Computed values

Compound & Symmetry & Functional & Remark & Result & observed \\
\hline
9R-BaMnO3 & R-3m & Boltzmann equation in r2SCAN+U & without scattering by spins & lattice thermal conductivity anisotropy κ_max/κ_min at 300 K (r2SCAN+U, BTE) 1.20; lowest directional κ_L at 300 K (r2SCAN+U, phonon BTE) 5.92 W m-1 K-1; κ_l,avg at T = 300 K from r²SCAN+U 6.32 W m-1 K-1 & - \\
Cu2NiO4 & C2/c & Boltzmann equation in r2SCAN+U & without scattering by spins & lattice thermal conductivity anisotropy κ_max/κ_min at 300 K (r2SCAN+U, BTE) 1.27; lowest directional κ_L at 300 K (r2SCAN+U, phonon BTE) 7.17 W m-1 K-1; κ_l,avg at T = 300 K from r²SCAN+U 8.23 W m-1 K-1 & - \\
CuNiMnO4 & Imma & Boltzmann equation in r2SCAN+U & without scattering by spins & lattice thermal conductivity anisotropy κ_max/κ_min at 300 K (r2SCAN+U, BTE) 2.22; lowest directional κ_L at 300 K (r2SCAN+U, phonon BTE) 4.11 W m-1 K-1; directionally averaged κ_L at 300 K (BTE, r2SCAN+U) 6.35 W m-1 K-1; average lattice thermal conductivity at 300 K for a grain size of 20 nm (r2SCAN+U) 3.13 W m-1 K-1 & - \\
PdCrTiO6 & P4_2nm & Boltzmann equation in r2SCAN+U & without scattering by spins & lattice thermal conductivity anisotropy κ_max/κ_min at 300 K (r2SCAN+U, BTE) 1.00; lowest directional κ_L at 300 K (r2SCAN+U, phonon BTE) 9.92 W m-1 K-1; κ_l,avg at T = 300 K from r²SCAN+U 9.92 W m-1 K-1 & - \\
double perovskite Ba2NiMoO6 & Fm-3m & Boltzmann equation in r2SCAN+U & without scattering by spins & lattice thermal conductivity anisotropy κ_max/κ_min at 300 K (r2SCAN+U, BTE) 1.00; lowest directional κ_L at 300 K (r2SCAN+U, phonon BTE) 6.58 W m-1 K-1; directionally averaged κ_L at 300 K (BTE, r2SCAN+U) 6.58 W m-1 K-1; average lattice thermal conductivity at 300 K for a grain size of 20 nm (r2SCAN+U) 3.0 W m-1 K-1 & - \\
Mn2Ge3O8 & C2/m & Boltzmann equation in r2SCAN+U & without scattering by spins & lattice thermal conductivity anisotropy κ_max/κ_min at 300 K (r2SCAN+U, BTE) 1.63; lowest directional κ_L at 300 K (r2SCAN+U, phonon BTE) 8.41 W m-1 K-1; κ_l,avg at T = 300 K from r²SCAN+U 10.98 W m-1 K-1 & - \\
NaMn3(CO3)4 & R32 & Boltzmann equation in r2SCAN+U & without scattering by electrons or spins; metallic, and in good metals electrons carry most of the heat; the lattice part leaves out scattering by electrons, so may be too high & lattice thermal conductivity anisotropy κ_max/κ_min at 300 K (r2SCAN+U, BTE) 1.27; lowest directional κ_L at 300 K (r2SCAN+U, phonon BTE) 1.56 W m-1 K-1; κ_l,avg at T = 300 K from r²SCAN+U 1.70 W m-1 K-1 & - \\
MoO(PO4) & Cc & Boltzmann equation in r2SCAN+U & without scattering by spins & lattice thermal conductivity anisotropy κ_max/κ_min at 300 K (r2SCAN+U, BTE) 2.21; lowest directional κ_L at 300 K (r2SCAN+U, phonon BTE) 3.30 W m-1 K-1; κ_l,avg at T = 300 K from r²SCAN+U 5.10 W m-1 K-1 & - \\
MgCr2O4 & Fd-3m & Boltzmann equation in r2SCAN+U & without scattering by spins & lattice thermal conductivity anisotropy κ_max/κ_min at 300 K (r2SCAN+U, BTE) 1.00; lowest directional κ_L at 300 K (r2SCAN+U, phonon BTE) 58.84 W m-1 K-1; κ_l,avg at T = 300 K from r²SCAN+U 58.84 W m-1 K-1 & - \\
lambda-MnO2 & - & Boltzmann equation in r2SCAN+U & without scattering by spins & lattice thermal conductivity anisotropy κ_max/κ_min at 300 K (r2SCAN+U, BTE) 1.00; lowest directional κ_L at 300 K (r2SCAN+U, phonon BTE) 49.58 W m-1 K-1; κ_l,avg at T = 300 K from r²SCAN+U 49.58 W m-1 K-1 & MnO2 (α, I4/m): thermal conductivity = 0.65 W/(m K) (300 K, n-type, hydrothermally synthesized sample) \\
In3CrO6 & R-3 & Boltzmann equation in r2SCAN+U & without scattering by spins & lattice thermal conductivity anisotropy κ_max/κ_min at 300 K (r2SCAN+U, BTE) 1.18; lowest directional κ_L at 300 K (r2SCAN+U, phonon BTE) 12.36 W m-1 K-1; κ_l,avg at T = 300 K from r²SCAN+U 13.86 W m-1 K-1 & - \\
LiNiMnO4 & Imma & Boltzmann equation in r2SCAN+U & without scattering by spins & lattice thermal conductivity anisotropy κ_max/κ_min at 300 K (r2SCAN+U, BTE) 1.44; lowest directional κ_L at 300 K (r2SCAN+U, phonon BTE) 16.45 W m-1 K-1; κ_l,avg at T = 300 K from r²SCAN+U 20.34 W m-1 K-1 & - \\
NiC2O4 & P2_1/c & Boltzmann equation in r2SCAN+U & without scattering by spins & lattice thermal conductivity anisotropy κ_max/κ_min at 300 K (r2SCAN+U, BTE) 2.59; lowest directional κ_L at 300 K (r2SCAN+U, phonon BTE) 5.07 W m-1 K-1; κ_l,avg at T = 300 K from r²SCAN+U 8.06 W m-1 K-1 & - \\
RaAg2MnV2O8 & P-3 & Boltzmann equation in r2SCAN+U & without scattering by spins & lattice thermal conductivity anisotropy κ_max/κ_min at 300 K (r2SCAN+U, BTE) 1.14; lowest directional κ_L at 300 K (r2SCAN+U, phonon BTE) 0.83 W m-1 K-1; κ_l,avg at T = 300 K from r²SCAN+U 0.906 W m-1 K-1 & - \\
Mg2Ni2Ta2O9 & P-3c1 & Boltzmann equation in r2SCAN+U & without scattering by spins & lattice thermal conductivity anisotropy κ_max/κ_min at 300 K (r2SCAN+U, BTE) 1.08; lowest directional κ_L at 300 K (r2SCAN+U, phonon BTE) 7.94 W m-1 K-1; directionally averaged κ_L at 300 K (BTE, r2SCAN+U) 8.14 W m-1 K-1; average lattice thermal conductivity at 300 K for a grain size of 50 nm (r2SCAN+U) 3.5 W m-1 K-1 & - \\
MnAs2O6 & P-31m & Boltzmann equation in r2SCAN+U & without scattering by spins & lattice thermal conductivity anisotropy κ_max/κ_min at 300 K (r2SCAN+U, BTE) 2.76; lowest directional κ_L at 300 K (r2SCAN+U, phonon BTE) 6.62 W m-1 K-1; directionally averaged κ_L at 300 K (BTE, r2SCAN+U) 14.37 W m-1 K-1; average lattice thermal conductivity at 300 K for a grain size of 20 nm (r2SCAN+U) 5.93 W m-1 K-1 & - \\
Cu6MoO8 & R-3 & Boltzmann equation in r2SCAN+U & without scattering by spins & lattice thermal conductivity anisotropy κ_max/κ_min at 300 K (r2SCAN+U, BTE) 1.42; lowest directional κ_L at 300 K (r2SCAN+U, phonon BTE) 31.49 W m-1 K-1; κ_l,avg at T = 300 K from r²SCAN+U 35.9 W m-1 K-1 & - \\
VO & Pmmn & Boltzmann equation in r2SCAN+U & without scattering by spins & lattice thermal conductivity anisotropy κ_max/κ_min at 300 K (r2SCAN+U, BTE) 1.32; lowest directional κ_L at 300 K (r2SCAN+U, phonon BTE) 55.67 W m-1 K-1; directionally averaged κ_L at 300 K (BTE, r2SCAN+U) 63.90 W m-1 K-1; average lattice thermal conductivity at 300 K for a grain size of 20 nm (r2SCAN+U) 16.04 W m-1 K-1 & - \\
α-Cu3V2O8 & P-1 & Boltzmann equation in r2SCAN+U & without scattering by spins & lattice thermal conductivity anisotropy κ_max/κ_min at 300 K (r2SCAN+U, BTE) 3.65; lowest directional κ_L at 300 K (r2SCAN+U, phonon BTE) 1.62 W m-1 K-1; κ_l,avg at T = 300 K from r²SCAN+U 3.77 W m-1 K-1 & - \\
NiV2O6 & C2/m & Boltzmann equation in r2SCAN+U & without scattering by spins & lattice thermal conductivity anisotropy κ_max/κ_min at 300 K (r2SCAN+U, BTE) 2.21; lowest directional κ_L at 300 K (r2SCAN+U, phonon BTE) 3.01 W m-1 K-1; κ_l,avg at T = 300 K from r²SCAN+U 5.01 W m-1 K-1 & - \\
MgFe2O4 & Fd-3m & Boltzmann equation in r2SCAN+U & without scattering by spins & lattice thermal conductivity anisotropy κ_max/κ_min at 300 K (r2SCAN+U, BTE) 1.00; lowest directional κ_L at 300 K (r2SCAN+U, phonon BTE) 21.69 W m-1 K-1; κ_l,avg at T = 300 K from r²SCAN+U 21.7 W m-1 K-1 & - \\
CaLaFeTaO6 & Pc & Boltzmann equation in r2SCAN+U & without scattering by spins & lattice thermal conductivity anisotropy κ_max/κ_min at 300 K (r2SCAN+U, BTE) 1.33; lowest directional κ_L at 300 K (r²SCAN+U) 2.51 W m-1 K-1; directionally averaged κ_L at 300 K (BTE, r2SCAN+U) 2.88 W m-1 K-1 & - \\
inverse spinel NiGa2O4 & Imma & Boltzmann equation in r2SCAN+U & without scattering by spins & lattice thermal conductivity anisotropy κ_max/κ_min at 300 K (r2SCAN+U, BTE) 1.04; lowest directional κ_L at 300 K (r2SCAN+U, phonon BTE) 35.34 W m-1 K-1; directionally averaged κ_L at 300 K (BTE, r2SCAN+U) 35.93 W m-1 K-1; average lattice thermal conductivity at 300 K for a grain size of 20 nm (r2SCAN+U) 6.66 W m-1 K-1 & NiGa2O4 (alloy, Fd-3m): thermal conductivity = 4 W/(m K) (film, 40 nm, 295 K, time-domain thermoreflectance) \\
Fe2Al2Sb2O9 & Pbam & Boltzmann equation in r2SCAN+U & without scattering by spins & lattice thermal conductivity anisotropy κ_max/κ_min at 300 K (r2SCAN+U, BTE) 1.40; lowest directional κ_L at 300 K (r2SCAN+U, phonon BTE) 8.33 W m-1 K-1; directionally averaged κ_L at 300 K (BTE, r2SCAN+U) 9.66 W m-1 K-1 & - \\
Dy2NiReO6 & P2_1/c & Boltzmann equation in r2SCAN+U & without scattering by spins & lattice thermal conductivity anisotropy κ_max/κ_min at 300 K (r2SCAN+U, BTE) 1.22; lowest directional κ_L at 300 K (r2SCAN+U, phonon BTE) 3.69 W m-1 K-1; directionally averaged κ_L at 300 K (BTE, r2SCAN+U) 3.99 W m-1 K-1 & - \\
Ba2CrNbO6 & P6_3/mmc & Boltzmann equation in r2SCAN+U & without scattering by spins & lattice thermal conductivity anisotropy κ_max/κ_min at 300 K (r2SCAN+U, BTE) 1.08; lowest directional κ_L at 300 K (r2SCAN+U, phonon BTE) 4.86 W m-1 K-1; κ_l,avg at T = 300 K from r²SCAN+U 5.11 W m-1 K-1 & - \\